Simulation summary

Q: What does mBJ give for PbAs2Ta2O9 [I4/mmm]?
A: The calculated band-gap energy is 2.8 eV.

Task: estimate the GGA-PBE result for TiGeO4 [Pnc2].
Answer: ε_s 28

Q: What does GGA-PBE give for KFeTe2 [C2/c] (biaxial ε_∥ = +3%, (010) plane)?
A: The unit cell dimension a is 8.035 angstrom, the b is 12.44 angstrom, the length of lattice vector c is 6.110 angstrom, the mass per unit volume is 4.137 g/cm³, the average distance from each atom to its closest neighbor is 2.852 angstrom and the minimum first-shell coordination distance d_min of Fe is 2.556 angstrom.

Task: estimate the GGA-PBE result for cubic BaTiO3 (+2.4% biaxial strain in (001), no Poisson relaxation).
Answer: strain energy 15.96 meV per atom and mean in-plane stress (negative in compression) 7.919 GPa

Task: estimate the LDA result for HgTe [P3221] (biaxial ε_∥ = +1%, (0001) plane) (remark: doubtful: it relaxed to a cell whose proportions differ from the given one's by over 8%).
Answer: volume per atom 27 Å3/atom
Experimentally, unstrained HgTe (F-43m) has a volume of 33.50 Å³/atom (diffraction).

Q: What does GGA-PBE give for KNaTiO3 [C2/c] (ε_[010] = -3%, uniaxial)?
A: The calculated minimum direct band gap is 3.758 eV.

Task: estimate the SevenNet-l3i5+D3(BJ) (machine-learned potential) result for wurtzite CdTe [P63mc] (-0.8% biaxial strain in the (0001) plane).
Answer: volume per atom 35 Å3/atom
Experimentally, unstrained CdTe (F-43m) has a volume of 34.01 Å³/atom (diffraction).

Task: estimate the HSEsol result for ordered Hf0.5Zr0.5Se2 [I-4m2] (ε_[001] = -3%, uniaxial).
Answer: calculated minimum direct band gap 0.351 eV

Q: What does PET-OMat-S (machine-learned potential) give for tetragonal SrTiO3 (biaxial ε_∥ = -1.2%, (001) plane)?
A: The strain energy is 3.397 meV per atom and the mean in-plane stress (negative in compression) is -3.740 GPa.

Task: estimate the PBE0@PBE result for BiInGa2O6 [R3] (+1.2% shear strain between [1-100] and [0001]).
Answer: calculated band-gap energy 3.6 eV

Q: What does GGA-PBE give for TaSi3C4 [P3m1]?
A: The volume per atom is 11 Å3/atom.

Task: estimate the PET-OMat-S (machine-learned potential) result for layered hexagonal AlN.
Answer: elastic-constant Debye temperature T_D 907.1 K
When AlN (P63mc) is measured, the Debye temperature is 1150 K (298 K).

Task: estimate the GGA-PBE result for TlI-type AgCl [Cmcm].
Answer: energy relative to the rock-salt phase 32.28 meV per atom

Q: What does PBE+U give for MnSeO4F [Pnma]?
A: The total magnetic moment per atom is 0.0 μB per atom.

Q: What does r²SCAN give for InSbSe3 [C2/m]?
A: The mean density of states in a window of roughly ±0.2 eV centred on E_F is 0.167 states/eV per atom.

Q: What does GGA-PBEsol give for WCo [P-6m2]?
A: The total magnetic moment per atom is 0.2 μB per atom.